First-principles data

GeIrSe₄ (C2/m), Ir-193 Mossbauer data by r²SCAN+rVV10 => quadrupole splitting (QS) at the Ir site -1.34 mm/s, principal component of the electric field gradient at the iridium site -8.64 ×10²¹ V/m², asymmetry parameter η of the Ir EFG tensor 0.20
H₂O₇Ti₃ (C2/m), geometry: r2SCAN-rVV10 by evGW0 => calculated minimum direct energy gap 5.57 eV [lab value: H2O7Ti3 (layered trititanate, C2/m): band gap = 3.65 eV (nanostructure, UV-vis diffuse reflectance)]
6H-perovskite Ba₃Ir₂O₉Zr, Ir-193 Mossbauer data by r2SCAN => quadrupole splitting (QS) at the Ir site 6.47 mm/s, principal component of the electric field gradient at the iridium site 42.0 ×10²¹ V/m², asymmetry parameter η of the Ir EFG tensor 0.00
CdCu₂S₂Se₂Si (Fmm2) by HSE06 + SOC => S_a (undoped, 900 K) -565 μV/K, undoped thermopower at 900 K with ∇T along b -791 μV/K, intrinsic Seebeck coefficient along the c axis at 900 K -744 μV/K